{"formula": "WNi2Al", "sg": "Fm-3m", "xc": "LDA", "elastic constant C44 [GPa]": 117.3, "Poisson's ratio (Hill average)": 0.395}
{"formula": "CoLa2PdSi4", "sg": "Amm2", "case": "at 8 GPa", "xc": "PBEsol", "density of states within about 0.2 eV of the Fermi level [states/eV per atom]": 0.353}
{"formula": "HfSi4Ti2Zr", "sg": "Pmm2", "xc": "PBEsol", "density of states within about 0.2 eV of the Fermi level [states/eV per atom]": 0.437}
{"formula": "W3Mo5N8", "sg": "P-6m2", "case": "-2.25% biaxial strain in the (0001) plane", "xc": "MACE-MPA-0 (machine-learned potential)", "energy relative to the unstrained cell [meV/atom]": 31.93, "mean in-plane stress, positive in tension [GPa]": -24.25}
{"formula": "F6MgPb", "sg": "P4/mmm", "case": "at 6 GPa", "xc": "revTPSS", "density of states within about 0.2 eV of the Fermi level [states/eV per atom]": 0.284}
{"formula": "AgTi2", "sg": "I4/mmm", "expt.": "formation enthalpy -6.901 kJ/mol (powder, direct synthesis calorimetry)", "xc": "optB88-vdW", "energy of formation [eV per atom]": -0.07}
{"formula": "HfO4Zr", "sg": "P-4m2", "case": "+1.6% biaxial strain in the (110) plane", "xc": "GW (G0W0@PBE)", "theoretical smallest direct gap [eV]": 5.879}
{"formula": "Cd2STe", "sg": "Cm", "xc": "PW91", "hole mass (harmonic mean over directions) [m_e]": 0.173}
{"formula": "delafossite AlCuO2", "sg": "R-3m", "case": "+1.2% biaxial strain in the (0001) plane", "expt.": "unstrained AlCuO2 (delafossite, R-3m): a = 2.857, c = 16.939 Å; unstrained AlCuO2 (rhombohedral, R-3m): density 5.104 g/cm³ (X-ray)", "xc": "PBE", "lattice constant a [Å]": 2.917, "lattice constant c [Å]": 17.05, "density [g/cm³]": 4.858, "mean distance to the nearest neighbour [Å]": 1.897, "shortest distance from Al to its first shell of neighbours [Å]": 1.938, "longest distance from Al to its first shell of neighbours [Å]": 1.938}
{"formula": "GaIn3O6", "sg": "Pm", "case": "+1% uniaxial strain along [100]", "xc": "optB88-vdW", "remark": "doubtful", "hole mass (harmonic mean over directions) [m_e]": 2.116}
{"formula": "TbRhSi3", "sg": "I4mm", "case": "+1.5% biaxial strain in the (001) plane", "xc": "PBE", "strain normal to the (001) plane [%]": -1.248}
{"formula": "MgCdO2", "sg": "P4/nmm", "xc": "rev-vdW-DF2", "lowest optical phonon at the zone centre (negative if imaginary) [cm⁻¹]": 79.62}